First-principles data

MGGAC gives Cs1 Li1 Te1 (P-6m2) a me* of 0.39 m_0. r2SCAN predicts that Mg1 N1 Y3 (Pm-3m) (remark: without LO-TO splitting) has a maximum zone-center phonon frequency (no LO-TO splitting) of 328 cm^-1. PET-OMat-S (machine-learned potential) predicts that Sb4SeTe5 (C2/m) (remark: without LO-TO splitting) has a maximum zone-center phonon frequency (no LO-TO splitting) of 167 cm^-1. SevenNet-l3i5 (machine-learned potential) gives LiNbO3-type ZnSnO3 (R3c) (under uniaxial strain of +0.75% in the [0001] direction) a V/N of 11.8 Å³ per atom. PBEsol gives C2 Ga1 Hf4 P1 (P-6m2) a bulk modulus of 165 GPa. WC gives Au3 Ca2 (P-3m1) (remark: without LO-TO splitting) a maximum zone-center phonon frequency (no LO-TO splitting) of 208 cm^-1. PBEsol gives Cu1 In2 Zr1 (P4/mmm) a frequency of the lowest Γ-point optical mode (negative values denote imaginary frequencies) of 81.05 cm^-1. HSE06 gives Ag1 Au1 Ba2 Se2 Te4 Y2 (Amm2) a calculated band gap of 1.49 eV. HISS gives Cu1 Nd1 Si1 (P63/mmc) a V/N of 20.2 Å³ per atom. When it is measured, the volume is 20.01 Å³/atom (diffraction). WC predicts that MoPtNi2 (I4/mmm) has an average DOS within approximately ±0.2 eV of the Fermi level of 0.816 states/eV per atom and an average Fermi velocity of 3.413 10⁵ m/s. r2SCAN predicts that TiCuAu (I4mm) has a V/N of 15.2 Å³ per atom. PET-MAD-S 1.6 (machine-learned potential) predicts that Cs2LaAgI6 (P-3m1) has a V/N of 45.1 Å³ per atom. MACE-MPA-0 (machine-learned potential) predicts that Hf3CN (R3m) has a V/N of 14.3 Å³ per atom. PBEsol predicts that In1 Pt1 Sc1 (P-62m) has a formation energy of -0.94 eV/atom. PBEsol gives As4 B3 In3 Sb2 (P3m1) an average DOS within approximately ±0.4 eV of the Fermi level of 0.247 states/eV per atom, a Voigt–Reuss–Hill shear modulus of 23.50 GPa, an E_VRH of 62.89 GPa, an elastic tensor component C11 of 83.56 GPa, an elastic tensor component C12 of 36.90 GPa and an elastic tensor component C13 of 58.56 GPa. r2SCAN predicts that Ag2 Cd1 Se4 Sn1 (Pm) has a maximum zone-centre phonon frequency ω_max of the modelled cell of 237.0 cm^-1. HSE06 gives Cu2 Ge4 Hf1 Ti1 (P4mm) (using the TiTaCu2Ge4 cell parameters) a calculated band gap of 0.00 eV. LDA (VWN) predicts that Zr3Ti3CuSe2 (P-62m) has an average DOS within approximately ±0.2 eV of the Fermi level of 0.576 states/eV per atom. r2SCAN predicts that ordered MgS0.5Te0.5 (R3m) ((0001)-plane biaxial strain: +1.5%) has a strain energy of 3.201 meV/atom and a direction-averaged in-plane stress σip (positive for tension) of 1.236 GPa. r2SCAN gives C3 Nb1 Ta5 (P3m1) a V/N of 13.9 Å³ per atom. r2SCAN predicts that Ag1 Al1 S3 Zn1 (Cm) (using the AgZnGaS3 cell parameters) has a calculated direct gap Eg,dir of 1.943 eV. PET-OMat-S (machine-learned potential) gives Co1 La1 Sb2 (P4/nmm) a frequency of the lowest Γ-point optical mode (negative values denote imaginary frequencies) of 56.82 cm^-1. HSE06 gives Al1 Cu1 Sn1 (Ima2) a calculated band gap of 0.00 eV. MS1 predicts that Hf1 Se1 Te1 (C2/m) (remark: doubtful: it includes the strain energy of another functional's geometry) has a formation energy of -1.09 eV/atom.